Simulation summary

MS-B86bl gives K2Sb2STe2Se (P1) a theoretical electronic band gap of 1.37 eV.
PBEsol gives Cu2GaSi (P4/mmm) (on the lattice of Ni2GaSi) a product of resistivity and electron mean free path along the c direction of 5.085 10⁻¹⁶ Ω m².
SevenNet-0 (machine-learned potential) gives Pd5GeP (P4/mmm) a min. optical phonon freq. at Γ (imag. as negative) of 47.31 cm^-1.
r2SCAN gives WRu2Li (Fm-3m) a dimensionless electron–phonon coupling λ_el-ph of 0.478 and an average distance an electron travels between collisions at 300 K of 4.998 nm.
LDA gives PbSi7C2Ge6 (Imm2) (+1.6% uniaxial deformation along [001]) a mean atomic volume of 18.2 Å3/atom.
PET-OMat-S (machine-learned potential) gives zinc-blende GaN (-3% uniaxial deformation along [111]) a mean atomic volume of 11.5 Å3/atom. Experimentally, unstrained GaN (P63mc) has a volume of 11.52 Å³/atom (diffraction).
LDA (VWN) gives TaAu5 (C2/m) a density of states within about 0.2 eV of the Fermi energy of 0.457 states/eV per atom.
PBEsol gives TiPtNiZn (I-4m2) (-2.25% uniaxial deformation along [100]) a mean atomic volume of 13.3 Å3/atom.